DFT results

## orthorhombic AuRu (Fddd, no. 70)
DFT-PBEsol results
a-axis length: 5.506 angstrom
b: 5.513 angstrom
c lattice constant: 7.903 angstrom
density: 16.50 g/cm³
mean NN distance: 2.753 angstrom
average nearest-neighbor distance around Ru (CN = 12): 2.768 angstrom

## monoclinic Mo3TaW2 (P2/m, no. 10)
DFT-PBEsol results
remark: without LO-TO splitting
top zone-centre optical mode: 248 cm-1

## tetragonal AlC2Ta (P4/mmm, no. 123)
SevenNet-0 (machine-learned potential) results
remark: without LO-TO splitting
top zone-centre optical mode: 758 cm-1

## monoclinic K2O3Pd (C2/m, no. 12)
DFT (LDA) results
average volume per atom: 13 Å³ per atom

## tetragonal AsCaMg2N (P4/mmm, no. 123), constrained to the CaMg2NSb lattice
DFT-r2SCAN results
computed minimum direct energy gap: 0.304 eV

## TaNb3AsBi3 (Pmm2), +2.4% uniaxial strain along [010]
DFT-r2SCAN results
lowest optical phonon frequency at Γ (imaginary shown as negative): 42.19 cm-1

## GaAl3N4 (P3m1), +0.75% uniaxial strain along [0001]
PBEsol+D3 results
computed energy gap: 3.4 eV
measured: Al0.75Ga0.25N (alloy, wurtzite, P63mc): band gap = 5.25 eV (film, 300 K, deep-UV photoluminescence)

## tetragonal AsLaRh (I41md, no. 109)
AM05+SOC results
DOS within ~0.2 eV of E_F: 0.571 states/eV per atom

## hexagonal PbTi2 (P63/mmc, no. 194)
PET-OMat-S (machine-learned potential) results
formation energy from the elements: 0.0 eV/atom

## cubic CInPd3 (Pm-3m, no. 221)
SevenNet-l3i5 (machine-learned potential) results
modulus of rigidity (Hill average): 21.85 GPa
E_Hill: 62.75 GPa
C11: 220.2 GPa
C12: 133.9 GPa
C44: 13.35 GPa
Poisson's ratio (Voigt–Reuss–Hill average): 0.436

## hexagonal In3Ir2Zr3 (P-62m, no. 189)
DFT-PBEsol results
remark: without LO-TO splitting
top zone-centre optical mode: 193 cm-1

## tetragonal FeGaMg (I4mm, no. 107)
PBEsol+DMFT results
remark: not the ground state
long-time d-shell moment in the paramagnet (maximum over sites): 0.779 μ_B
largest instantaneous d-shell magnetic moment: 1.838 μ_B
quasiparticle mass enhancement factor m*/m_b: 1.970

## trigonal HfPdTe4 (P-3m1, no. 164)
DFT-PBEsol results
DOS within ~0.2 eV of E_F: 0.310 states/eV per atom
modulus of rigidity (Hill average): 23.80 GPa
E_Hill: 59.50 GPa
C11: 96.01 GPa
C12: 31.03 GPa
C13: 19.96 GPa

## Y2CoRu3P4 (C222), -1% biaxial strain in the (001) plane
DFT-PBEsol results
DOS within ~0.2 eV of E_F: 0.508 states/eV per atom
E(ε) − E(0): 3.680 meV per atom
direction-averaged in-plane stress σ_ip (positive for tension): -3.974 GPa

## tetragonal CaMgS2 (P4/mmm, no. 123)
PET-OMat-S (machine-learned potential) results
θ_D from the mean sound velocity: 493.6 K

## orthorhombic CNZr4 (Cmmm, no. 65)
r²SCAN+D3(BJ)-ATM results
computed energy gap: 0.0 eV

## orthorhombic Pt2Ta (Cmcm, no. 63)
optB86b-vdW results
DOS within ~0.2 eV of E_F: 0.409 states/eV per atom

## tetragonal SbSnZn4 (P4/mmm, no. 123)
DFT-PBEsol results
density: 6.587 g/cm³
mean NN distance: 2.656 angstrom
a-axis length: 4.934 angstrom
c lattice constant: 5.198 angstrom
mean bond length between the Zn site and its 10 nearest neighbours: 3.031 angstrom

## tetragonal AlPtRuTi (P4mm, no. 99)
vdW-DF-cx results
DOS within ~0.2 eV of E_F: 0.467 states/eV per atom
mean magnitude of the group velocity on the Fermi surface: 3.172 10⁵ m/s

## MnGa (P213), at 15 GPa
DFT-HSE06 results
computed energy gap: 0.0 eV

## tetragonal Co2IrNb (P4/mmm, no. 123), under biaxial strain of +0.8% in the (110) plane
DFT-r2SCAN results
a-axis length: 3.734 angstrom
c lattice constant: 3.726 angstrom
density: 12.88 g/cm³
mean NN distance: 2.624 angstrom
min. Ir–1NN distance: 2.624 angstrom
maximum first-shell Ir–neighbour separation r_max: 2.657 angstrom

## TaNbPdNi (P4mm)
DFT-r2SCAN results
average volume per atom: 15 Å³ per atom

## rhombohedral S3Se2TeTi3 (R3, no. 146)
MN15-L results
DOS within ~0.2 eV of E_F: 0.203 states/eV per atom

## hexagonal Hf3Nb2Sc (P-62m, no. 189)
rev-vdW-DF2 results
formation energy from the elements: 0.1 eV/atom

## tetragonal Au2BiIn2Sb (P-4m2, no. 115), under biaxial strain of +1% in the (001) plane
DFT-r2SCAN results
lowest optical phonon frequency at Γ (imaginary shown as negative): 37.66 cm-1

## tetragonal AlCdInTe4 (I-4, no. 82)
HISS+SOC results
effective mass of electrons: 0.18 mₑ

## Ba2Cu3S5 (Cmmm), +3% biaxial strain in the (001) plane, other dimensions held
PBEsol+DMFT results
long-time d-shell moment in the paramagnet (maximum over sites): 0.029 μ_B
largest instantaneous d-shell magnetic moment: 0.478 μ_B
quasiparticle mass enhancement factor m*/m_b: 1.006

## monoclinic AgBaBrI2 (C2, no. 5)
PET-OMat-S (machine-learned potential) results
formation energy from the elements: -1.4 eV/atom

## AuCuF6 (R-3)
DFT-HSE06 results
computed minimum direct energy gap: 0.736 eV

## TaCuGe (P4/nmm)
SevenNet-l3i5 (machine-learned potential) results
lowest optical phonon frequency at Γ (imaginary shown as negative): 53.05 cm-1

## trigonal Ba2S3Y (P-3m1, no. 164)
DFT-r2SCAN results
e-ph resistivity at room temperature (I ∥ ab): 26.92 μΩ cm
phonon-limited electrical resistivity ρ_c at room temperature: 92.91 μΩ cm
e-ph coupling constant: 0.238
electron mean free path λ (300 K): 9.355 nm

## tetragonal ordered Cd0.5Hg0.5S (I-42d, no. 122), +1.5% biaxial strain parallel to (100), zero out-of-plane strain
DFT-r2SCAN results
computed energy gap: 0.6 eV